{"formula": "tetragonal PrSF", "sg": "P4/nmm", "case": "(100) surface, 3.9-Å-thick slab", "xc": "PBEsol", "largest spin moment on one atom [μB]": 1.924}
{"formula": "tetragonal USb2", "sg": "P4/nmm", "xc": "r2SCAN", "largest spin moment on one atom [μB]": 2.106, "lab value": "ordered moment = 1.88 μB (for U)"}
{"formula": "tetragonal SrMoF6", "sg": "I4/m", "case": "(110) surface, 4.3-Å-thick slab", "xc": "HSE06", "largest spin moment on one atom [μB]": 1.738}
{"formula": "hexagonal CsVI3", "sg": "P63/mmc", "xc": "r²SCAN+D3(BJ)-ATM", "remark": "not the ground state", "largest spin moment on one atom [μB]": 2.787, "lab value": "ordered moment = 1.64 μB (CsNiCl3 type, for V, neutron diffraction)"}
{"formula": "UNI", "sg": "P4/nmm", "case": "sheet, 1 layer", "xc": "LDA+U", "largest spin moment on one atom [μB]": 2.001}
{"formula": "cubic perovskite BaZrO3", "case": "Sc_{Ba} defect, 1 in every 8 substituted", "xc": "r2SCAN", "largest spin moment on one atom [μB]": 0.404}
{"formula": "BaRhTeO6", "case": "(11-20) film, about 8 Å thick (on the ordered crystal's own axes), with Se for the outermost O", "xc": "r2SCAN", "remark": "doubtful: the cell isn't fully relaxed", "largest spin moment on one atom [μB]": 0.529}
{"formula": "monoclinic CaV2O5", "sg": "P21/m", "xc": "r²SCAN+rVV10", "largest spin moment on one atom [μB]": 0.765}
{"formula": "M'-type GdTaO4", "xc": "HSE06", "largest spin moment on one atom [μB]": 6.936}
{"formula": "monoclinic YCoF5", "sg": "C2/c", "xc": "SOGGA11", "largest spin moment on one atom [μB]": 2.719}
{"formula": "trigonal CrCdO6I", "sg": "P312", "case": "(11-20) surface, 5.1-Å-thick slab", "xc": "HSE06", "remark": "not the ground state", "largest spin moment on one atom [μB]": 0.900}
{"formula": "In2VO5", "sg": "Cmcm", "case": "(001) surface, 15.4 Å film", "xc": "HISS", "largest spin moment on one atom [μB]": 0.860}
{"formula": "orthorhombic NaNpCO5", "sg": "Pmn21", "case": "(100) surface, 4.9-Å-thick slab", "xc": "PBEsol", "largest spin moment on one atom [μB]": 1.446}
{"formula": "monoclinic Hf2Zr2VSe10", "sg": "C2/m", "case": "free-standing 2D crystal, thickness 1 layer", "xc": "HSE06+D3(BJ)", "largest spin moment on one atom [μB]": 1.209}
{"formula": "rhombohedral CaI2", "sg": "R-3m", "case": "Te_{I} defect, 1 in every 24 substituted", "xc": "r²SCAN+D3(BJ)", "remark": "doubtful: differences from other cells or methods may come from unequal k-meshes, smearings or other settings", "largest spin moment on one atom [μB]": 0.604}
{"formula": "hexagonal NiCl2", "sg": "P63mc", "xc": "MS-PBEl", "largest spin moment on one atom [μB]": 1.577, "lab value": "NiCl2 (R-3m): ordered moment = 2.11 μB (for Ni)"}
{"formula": "orthorhombic V2HfMoO8", "sg": "Cmm2", "case": "(100) surface, 9.8-Å-thick slab", "xc": "HSE06", "largest spin moment on one atom [μB]": 1.520}
{"formula": "Hf2VS4Te2", "case": "Cl substituting for S (next to 1 Hf and 2 V) in a sheet, 1 in 12", "xc": "HISS", "largest spin moment on one atom [μB]": 1.838}
{"formula": "rhombohedral RuTlF6", "sg": "R-3", "xc": "PBEsol", "largest spin moment on one atom [μB]": 1.716}
{"formula": "trigonal BaOsCoO6", "sg": "P312", "case": "(11-20) surface, 5.1-Å-thick slab", "xc": "PBEsol", "largest spin moment on one atom [μB]": 2.325}
{"formula": "PrZnSbO", "sg": "P4/nmm", "xc": "PBEsol", "largest spin moment on one atom [μB]": 1.876}
{"formula": "trigonal Fe2Co3Ge", "sg": "P-3m1", "xc": "LDA", "largest spin moment on one atom [μB]": 2.634}
{"formula": "Cr4AlTe8", "sg": "F-43m", "case": "(001) surface, 5.5 Å film", "xc": "HISS", "largest spin moment on one atom [μB]": 3.522}
{"formula": "orthorhombic LaLu2TaO7", "sg": "Cmcm", "case": "W_{Ta} defect, 1 in every 4 substituted", "xc": "r2SCAN", "remark": "doubtful", "largest spin moment on one atom [μB]": 0.520}
{"formula": "CsTbS2", "sg": "R-3m", "case": "(11-20) surface, 4.1 Å film", "xc": "PBEsol", "largest spin moment on one atom [μB]": 5.877}
{"formula": "mullite-type Bi2Fe4O9", "xc": "PBEsol+U", "remark": "not the ground state", "largest spin moment on one atom [μB]": 4.234, "lab value": "ordered moment = 3.52 μB (single crystal, for Fe, 15 K, single-crystal neutron diffraction)"}
{"formula": "tetragonal CsGdTe4", "sg": "P4/nbm", "case": "(100) surface, 10.2-Å-thick slab", "xc": "HISS", "largest spin moment on one atom [μB]": 7.102}
{"formula": "Mg2PN3", "sg": "Cmc21", "case": "Re substituting for Mg, 1 in 16", "xc": "AM05", "remark": "doubtful: differences from other cells or methods may come from unequal k-meshes, smearings or other settings", "largest spin moment on one atom [μB]": 1.986}
{"formula": "rhombohedral AgCuF6", "sg": "R-3", "xc": "SCAN+rVV10", "remark": "doubtful: the run may have ended in a false, metastable or unconverged electronic or spin state", "largest spin moment on one atom [μB]": 0.000}
{"formula": "rhombohedral Cr3Mn3Te8", "sg": "R-3m", "xc": "HSE06", "largest spin moment on one atom [μB]": 4.538}
{"formula": "monoclinic ZrU3S4Se4", "sg": "Pm", "xc": "r2SCAN", "largest spin moment on one atom [μB]": 1.919, "energy of mixing from USSe and ZrSSe in the Pnma structure [meV/atom]": 22.28}
{"formula": "trigonal RaMnTeO6", "sg": "P312", "case": "neutral Vac_{O} defect, periodic cell with 27 atoms", "xc": "r2SCAN", "remark": "doubtful: the result may have an error that comes from the set-up or the analysis", "largest spin moment on one atom [μB]": 2.646}